Computed values

formula & space group & system & functional & remark & result & experiment \\
\hline
CrAlF$_{6}$ & P$\bar{3}$1c & Hg$_\text{Al}$ defect, on 1 of 6 sublattice sites & PBEsol+DMFT & - & largest lasting moment of a d shell in the paramagnet 2.906 μB; largest instantaneous moment of a d shell 3.003 μB & - \\
Sc$_{4}$AsBi$_{3}$ & Cmmm & neutral V$_\text{Bi}$ defect (site 2 of 2), 32-atom supercell, referenced to the pure elements & DFT-r2SCAN & - & formation energy 2.74 eV & - \\
Hf$_{4}$AlGeB$_{2}$ & Amm2 & - & DFT-r2SCAN & - & density of states within about 0.4 eV of the Fermi level 0.473 states/eV per atom & - \\
C40 TaSi2 & P6422 & Li substituting for Si, 5.56% Li & DFT-r2SCAN & - & lattice constant a 4.778 Å; lattice constant c 6.588 Å; mean distance from the doped site to its 14 nearest neighbours 2.830 Å; change in volume per atom 0.413 % & - \\
ZrIrCuAl & F$\bar{4}$3m & (110) facet, 8.9 Å slab & MS1 & doubtful: it includes the strain energy of another functional's geometry & surface energy 1.72 J/m² & - \\
ScFe$_{4}$Si$_{2}$ & P4$_{2}$/mnm & (001) facet, 5.6 Å slab & DFT-r2SCAN & doubtful & work function 4.50 eV & - \\
Ge$_{2}$Sb$_{2}$SeTe$_{4}$ & Cm & Pb$_\text{Sb}$ defect (next to 2 Se and 4 Te), on 1 of 8 sublattice sites & DFT-HSE06 & doubtful: it includes the strain energy of another functional's geometry & substitution energy -0.45 eV & - \\
K$_{4}$RuN$_{6}$O$_{12}$ & R$\bar{3}$ & - & DFT-r2SCAN & - & lattice constant a 7.413 Å; lattice constant c 22.35 Å & a = 7.567, c = 22.206 Å (diffraction) \\
Au3Ag2 & P4/m & (110) surface, 4.5 Å film & DFT-PBEsol & - & surface energy 1.26 J/m² & - \\
Nb$_{2}$W & I4/mmm & - & DFT (LDA) & - & calculated band gap 0.00 eV & - \\
Sr$_{6}$MgAg & - & (100) thin film, thickness ≈ 9 Å, indexed as {110} in the underlying tetragonal cell, Zn substituted for the outermost Mg & DFT-HSE06 & - & work function 2.57 eV & - \\
Ca3PdGa3Ge2 & P31m & neutral Ge-on-Pd antisite, 54-atom cell, from the pure elements & SevenNet-l3i5 (machine-learned potential) & - & formation energy 1.27 eV & - \\
La$_{2}$Hf$_{2}$O$_{5}$Se$_{2}$ & I4/mmm & (101) facet, 12.0 Å slab & DFT-PBEsol & - & surface energy 0.94 J/m² & - \\
Ru$_{4}$RhNi & P3m1 & (11$\bar{2}$0) facet, 5.3 Å slab & DFT-PBEsol & - & work function 4.61 eV & - \\
ZrSnSe$_{4}$ & I$\bar{4}$ & Sb$_\text{Sn}$ defect, on 1 of 5 sublattice sites & r²SCAN+D3(BJ)-ATM & - & substitution energy 1.25 eV & - \\
RbCrSe$_{2}$ & P$\bar{3}$m1 & (11$\bar{2}$0) facet, 5.7 Å slab & DFT-r2SCAN & - & ionization potential 3.60 eV & - \\